Computed values

[r2SCAN] Ba2MgF6 (space group I4/mmm): mean atomic volume = 14.8 Å3/atom
[SevenNet-0 (machine-learned potential)] GeO12SnW2Zn2 (space group #147): mean atomic volume = 11.1 Å3/atom
[OFR2] CrB4 (space group Pnnm): mean atomic volume = 7.3 Å3/atom; vs experiment: CrB4 (Immm): volume 7.48 Å³/atom (293 K, diffraction)
[rev-vdW-DF2] 2H-tungsten(IV) selenide: mean atomic volume = 20.6 Å3/atom; vs experiment: volume 20.15 Å³/atom (diffraction)
[PET-OMat-S (machine-learned potential)] Pt2Mg3 (space group C2/m): mean atomic volume = 18.8 Å3/atom
[HSE06] bismuth indate (space group #62): mean atomic volume = 13.7 Å3/atom; vs experiment: volume 13.99 Å³/atom (diffraction)
[rVV10] AsClTe (space group #186): mean atomic volume = 27.6 Å3/atom
[SevenNet-0 (machine-learned potential)] PrCo2Si2 (space group I4/mmm): mean atomic volume = 15.8 Å3/atom